First-principles data

| crystal | symmetry | case | lab value | theory | remark | result |
|---|---|---|---|---|---|---|
| Ga2CS | R3m | +1% uniaxial strain along [0001] | - | HSE06@PBE | - | computed direct gap Eg,dir 2.026 eV |
| NaAg2PS4 | I-4 | - | - | DFT-LDA | - | ρ_calc 3.907 g/cc; mean distance to the closest neighbouring atom 2.235 Å |
| PtNi3SnSi | P3m1 | - | - | SevenNet-l3i5 (machine-learned potential) | - | E_f -0.3 eV/atom |
| Ti2WMoS8 | P3m1 | +3.6% shear strain between [1-100] and [11-20] | - | rev-vdW-DF2 | - | DOS within ~0.4 eV of EF 0.201 states/eV per atom; energy difference ΔE with respect to the unstrained lattice 4.786 meV per atom; shear component of the stress tensor 2.345 GPa |
| Bi2Rh2O7 pyrochlore | - | - | - | SevenNet-l3i5 (machine-learned potential) | - | mean atomic volume 13 Å^3/atom |
| Ta2W2Se7Te | P1 | +2.4% uniaxial strain along [001], other dimensions held | - | r²SCAN+D3(BJ) | - | computed band gap 0.0 eV |
| HgCd3S2Se2 | P3m1 | +2% biaxial strain in the (0001) plane | - | Stillinger-Weber (force field) | - | mean atomic volume 27 Å^3/atom |
| Sr2HfZrO6 | P4/mmm | - | - | DFT (PBEsol) | - | electron band mass 0.49 m0 |
| Nb4AsP3 | C2 | +1% biaxial strain in the (001) plane | - | DFT (PBE) | - | energy difference ΔE with respect to the unstrained lattice 3.874 meV per atom; avg. in-plane stress (+ = tension) 3.937 GPa |
| TiSiO4 | Pmc2_1 | - | - | DFT (PBEsol) | doubtful | electron band mass 2.17 m0 |
| Mg2NbGeO6 | R3 | - | - | MACE-MPA-0 (machine-learned potential) | without LO-TO splitting | highest optical phonon frequency at Γ 619 cm-1 |
| ScIn3N4 | Pm-3m | -1.5% biaxial strain in the (001) plane | - | HSE06 hybrid DFT | - | computed direct gap Eg,dir 2.055 eV |
| KLiTe | P4/nmm | -2% biaxial strain in the (001) plane | - | DFT (PBEsol) | - | lowest ω_opt(Γ) (< 0 if imaginary) 66.84 cm-1 |
| CsO | Immm | +2% biaxial strain in the (100) plane | - | DFT (PBEsol) | - | static dielectric constant ε0 8 |
| Pb2BiTaO6 | Fm-3m | - | - | DFT (PBE) | - | hole conductivity effective mass (directional harmonic mean) 0.336 m0 |
| 4H-SiC | P6_3mc | +4.5% biaxial strain in the (0001) plane | unstrained SiC (51-layer polytype, R3m): volume 10.34 Å³/atom (diffraction) | GFN1-xTB (tight binding) | - | mean atomic volume 12 Å^3/atom |